Simulation summary

Compound  Space group  System  Method  Remark  V/N [Å3/atom]  expt.
AuSbO2  R-3m  (0001) biaxial strain, ε = -2%  PBEsol  -  17  -
C8H2F4O4  C2/m  P = 4.5 GPa  r²SCAN+D3(BJ)  -  10  -
Ir6AgNi  P4/mmm  -  optB88-vdW  -  15  -
ordered Mg0.5Cd0.5Sn2O3  Pm  (001) biaxial strain, ε = -1%  rev-vdW-DF2  -  18  -
Zn2Au2Sc3Ge2  Cm  -  r²SCAN  -  18  -
GaNb2C MAX phase  P6_3/mmc  -0.5% [0001] uniaxial strain  BEEF-vdW  -  15  -
C20H17ClN2O4  P1  -  r²SCAN+D3(BJ)  -  10  volume 10.29 Å³/atom (296 K, diffraction)
LaFCl2  R3m  P = 8 GPa  HSE06+D3  -  20  -
Ga2In2BAs5  Cm  +1% [100] uniaxial strain  PBEsol  -  23  -
CGeSi  P-3m1  -  HSE06  -  16  -
ordered PbSnS1.5Te0.5  Pmm2  -2.4% [100] uniaxial strain  BEEF-vdW  -  29  -
WBa3O6  Fm-3m  P = 15 GPa  MACE-MPA-0 (machine-learned potential)  -  16  -
ordered Cd0.4Hg0.6S  R3m  -2.4% [1-100] uniaxial strain  SOGGA  -  25  -
YCsRb2F6  Fm-3m  -  r²SCAN  -  24  -
α-As2Te3  -  +2% [001] uniaxial strain  r²SCAN+D3(BJ)  -  29  unstrained As2Te3 (C2/m): volume 28.47 Å³/atom (diffraction)
BiIn  P4/nmm  (100) biaxial strain, ε = -1.2%  MS0  -  29  unstrained BiIn (P4/nmm): volume 29.88 Å³/atom (diffraction)
LiBi4Sb3O14  C2/c  -  r²SCAN  -  13  -
vacancy-ordered double perovskite SnRb2Cl6  -  -  BLYP  -  34  volume 28.94 Å³/atom (diffraction)
SbS  F-43m  -  r²SCAN+D3(BJ)  -  31  -
MgCd3S3Se  Pmmm  -0.75% biaxial strain in the (100) plane  HSE06  -  20  -
CuCo2Zr3  P4/mmm  (001) biaxial strain, ε = +1%  MACE-MPA-0 (machine-learned potential)  -  17  -
Pt5Y2P2  P4/mmm  -  HSE06  -  17  -
Mg2PbSe2Te  Immm  -  PBEsol  -  25  -
Ta3C4  Immm  -  r²SCAN  doubtful: the cell's symmetry or starting geometry may have kept it from a lower structure  10  -
AgPdCa  Imma  -  PBEsol  -  20  -
Ge3Se4  C2/m  (010) biaxial strain, ε = +0.8%  PBEsol  -  22  -
SnY2C  P6_3/mmc  -  MS0  -  22  -
In2Rh4HfSi  P4/mmm  (001) biaxial strain, ε = +1%  r²SCAN  -  16  -
Cu3MoTi4  P4/mmm  -0.8% [100] uniaxial strain  PBEsol  -  14  -
Co2TiSc  P4/mmm  -  PET-OMat-S (machine-learned potential)  -  14  -
In2CS  I-42d  -  r²SCAN  -  21  -
δ2-MoN  -  -  LDA  -  10  MoN (P63mc): volume 10.01 Å³/atom (diffraction)